compound; symmetry; case; theory; remark; result; lab value
tetragonal LaRuMnSi2; No. 119; -; LDA; doubtful; "elastic constant C44 81.50 GPa; spin-orbit-induced magnetic anisotropy energy (positive for an easy axis) 0.123 meV/atom; magnetocrystalline anisotropy energy density (positive for an easy axis) 1.191 MJ/m³; orbital contribution to the magnetic moment of the most magnetic element 0.029 μB; Voigt-Reuss-Hill Poisson ratio ν_VRH 0.300; aggregate compressional wave velocity V_P 5.590 km/s"; -
AgSbSe2; P4mm; -; TM; -; "reflectivity at 589 nm 56.62 %; index of refraction n for 589 nm light 2.032; imaginary part of the refractive index at 589 nm 3.089; index of refraction n for 193 nm light 1.272; imaginary part of the refractive index at 193 nm 1.770"; -
orthorhombic Ti5Ga3; No. 65; -; PET-MAD-S 1.6 (machine-learned potential); -; ΔE_f -0.4 eV atom⁻¹; -
tetragonal Tl3SeO4F; No. 140; +2.4% uniaxial strain along [001]; PBEsol; -; "hole effective mass m_h* harmonically averaged over directions 0.833 m_0; E_strain 0.770 meV/atom; tension-positive uniaxial stress 0.648 GPa"; -
cubic LaAg3O4; No. 223; -; r2SCAN+D3(BJ); -; ΔE_f -1.3 eV atom⁻¹; -
monoclinic Ga2AlP3; No. 8; -1% biaxial strain in the (010) plane; PBEsol; -; "hole effective mass m_h* harmonically averaged over directions 0.321 m_0; E_strain 2.423 meV/atom; mean in-plane normal stress in the tension-positive convention -1.829 GPa"; -
alpha-MoB2; No. 191; -; PBEsol; -; calculated energy band gap 0.0 eV; band gap = 0 eV (hexagonal, metallic, no gap)
tetragonal NaIn3As2S2; No. 115; -; PBEsol; -; calculated minimum direct band gap 0.306 eV; -
ScGaGe; Cmcm; -; HSE06; -; calculated energy band gap 0.0 eV; -
triclinic C8H16N2O8S2; No. 2; -0.5% uniaxial strain along [001]; HSE06+BSE; -; E_B of the lowest-lying direct exciton 2.915 eV; -
Sn2Cd6S7Se; P3m1; -; HSE06; -; calculated energy band gap 1.7 eV; -
La4Fe4AlGa; C2; -; HSE06; -; calculated energy band gap 0.0 eV; -
tetragonal Ba2Zn7Ge; No. 115; on the lattice of Ba2Zn7Cd; r2SCAN; -; D(E) averaged from about 0.2 eV below to about 0.2 eV above E_F 0.637 states/eV per atom; -
Cr2NbWN4; P3m1; -; HSE06; -; D(E) averaged from about 0.2 eV below to about 0.2 eV above E_F 0.213 states/eV per atom; -
monoclinic Cu2SiSe3; No. 8; -; WC; -; D(E) averaged from about 0.4 eV below to about 0.4 eV above E_F 0.146 states/eV per atom; -
Ca4SbBr5; C2/m; -1.5% uniaxial strain along [010]; r2SCAN; -; CBM effective mass 0.47 m_0; -
rhombohedral LuNi4Ga2Al; No. 166; -; MS-PBEl; -; D(E) averaged from about 0.2 eV below to about 0.2 eV above E_F 0.480 states/eV per atom; -
monoclinic Mo2MnNi2Al10; No. 8; -; PBE; -; highest spin moment of any atom 2.930 μB; -
orthorhombic Hf3InO; No. 63; -; MACE-MPA-0 (machine-learned potential); -; incompressibility 137 GPa; -
hexagonal Au9InSn2; No. 187; -3% biaxial strain in the (0001) plane; PBEsol; doubtful; E_strain -0.192 meV/atom; -
Ti4CrN4; I4/m; -; PBEsol; -; softest optical mode frequency at q = 0 (negative if unstable) 204.2 1/cm; -
orthorhombic MoCr2Ge; No. 40; -1% biaxial strain in the (010) plane; vdW-DF2; -; D(E) averaged from about 0.2 eV below to about 0.2 eV above E_F 0.706 states/eV per atom; -
trigonal ZrSeS; No. 164; -; HSE06+D3(BJ); -; calculated energy band gap 0.9 eV; ZrSeS (alloy, P-3m1): band gap = 1.32 eV (optical absorption)
trigonal Cd5ZnS2Te4; No. 156; -; PET-MAD-S 1.6 (machine-learned potential); -; ΔE_f -0.6 eV atom⁻¹; -